Calculated properties

We ran r²SCAN+rVV10 on monoclinic TlAsI4 (space group C2/c) and found that its V/N is 48.0 Å³ per atom.
When Y4RuGa12 (space group Im-3m) is calculated with r2SCAN, the V/N is 18.5 Å³ per atom.
We ran r2SCAN on VRhPt6 (space group P4/mmm) and found that its V/N is 14.8 Å³ per atom.
We ran r²SCAN+rVV10 on triclinic C11H15N3O3 (space group P-1) and found that its V/N is 8.8 Å³ per atom.
When monoclinic VSe3 (space group P21/m) is calculated with r²SCAN+rVV10, the V/N is 21.2 Å³ per atom.
When orthorhombic UIr (space group Cmcm) is calculated with r2SCAN, the V/N is 21.2 Å³ per atom. Measurements on UIr (P21) find a volume of 20.57 Å³/atom (diffraction).
We ran r2SCAN on tetragonal Rb3SiF7 (space group P4/mbm) and found that its V/N is 16.4 Å³ per atom. As measured, it has a volume of 16.77 Å³/atom (diffraction).
We ran r2SCAN on monoclinic Cs2Pt(CO3)2 (space group C2/m) and found that its V/N is 17.8 Å³ per atom.
When orthorhombic MnFeZn2 (space group Cmmm) is calculated with r2SCAN, the V/N is 13.1 Å³ per atom.
When tetragonal Co4Ge5 (space group P-4c2) is calculated with r2SCAN, the V/N is 13.7 Å³ per atom.
When tetragonal La4Co3RuSi4 (space group P-4m2) is calculated with r2SCAN, the V/N is 20.5 Å³ per atom.
We ran r2SCAN on orthorhombic Mo2RhB2 (space group Immm) and found that its V/N is 11.1 Å³ per atom.
When rhombohedral Ag2CdPuO6 (space group R-3) is calculated with r2SCAN, the V/N is 13.5 Å³ per atom.
When monoclinic Ca2Pd2Sn3 (space group C2/m) is calculated with r2SCAN, the V/N is 23.2 Å³ per atom.
We ran r2SCAN on triclinic Ti3NbIr (space group P-1) and found that its V/N is 16.2 Å³ per atom.
We ran r2SCAN on triclinic Pd7PtAg4 (space group P-1) and found that its V/N is 15.7 Å³ per atom.